DFT results

1. InS in C2/m, 2D sheet, 2 layers thick: HSE06@PBE computed direct gap E_g,dir 2.790 eV [observed: bulk InS (orthorhombic, Pnnm): smallest direct gap 2.58 eV (single crystal, 10 K, optical absorption)]
2. Ba2CaB2O6 in C2/m, (100) surface, 4.2 Å film: PBE+D3(BJ) computed direct gap E_g,dir 2.528 eV
3. CuPt-ordered InGaAs2(11-20), 10.6 Å thin film: HSEsol computed direct gap E_g,dir 1.270 eV [observed: bulk Ga0.5In0.5As (alloy, F-43m): band gap 0.81 eV]
4. CdI2-type GeI2 in P-3m1, sheet, 1 layer: PBE0@PBE computed direct gap E_g,dir 3.984 eV [observed: bulk GeI2 (P-3m1): band gap 2.59 eV (optical measurement)]